Within PBE, hexagonal lithium vanadium boride LiV2B6 (P6/mmm) is found to have a cell volume per atom of 7.8 A^3/atom.
When SrGeTeO6 (P312) is measured, the volume is 13.34 Å³/atom (diffraction). Within r2SCAN, trigonal SrGeTeO6 (P312) is found to have a cell volume per atom of 13.5 A^3/atom.
trigonal YCuTeSe (P3m1) was studied in r2SCAN, where its cell volume per atom equals 25.3 A^3/atom.
Within r2SCAN, tetragonal sodium strontium iron oxide NaSrFe2O6 (P4/mmm) is found to have a cell volume per atom of 10.7 A^3/atom.
triclinic potassium vanadium oxide KV3O6 (P1) was studied in r²SCAN+U, where its cell volume per atom equals 14.3 A^3/atom.
Within r2SCAN, hexagonal lithium tantalum sulfide Li3TaS4 (P6_3mc) is found to have a cell volume per atom of 22.3 A^3/atom.
orthorhombic barium silver lead selenide BaAg2PbSe4 (I222) was studied in r2SCAN, where its cell volume per atom equals 29.2 A^3/atom.
monoclinic Cd3PI3 (Pm) was studied in r2SCAN, where its cell volume per atom equals 36.7 A^3/atom.
hexagonal LuFe3Co2 intermetallic (P6/mmm) was studied in r2SCAN, where its cell volume per atom equals 14.1 A^3/atom.
Within PBE, CsPb2F5 (I4/mcm) is found to have a cell volume per atom of 21.9 A^3/atom.
orthorhombic KVO3·H2O (Pnma) was studied in r2SCAN, where its cell volume per atom equals 12.5 A^3/atom.
Experimentally, MgTiO3 (R-3) has a volume of 10.26 Å³/atom (diffraction). MgTiO3 (P-31c) (no spin) was studied in r²SCAN+U, where its cell volume per atom equals 10.4 A^3/atom.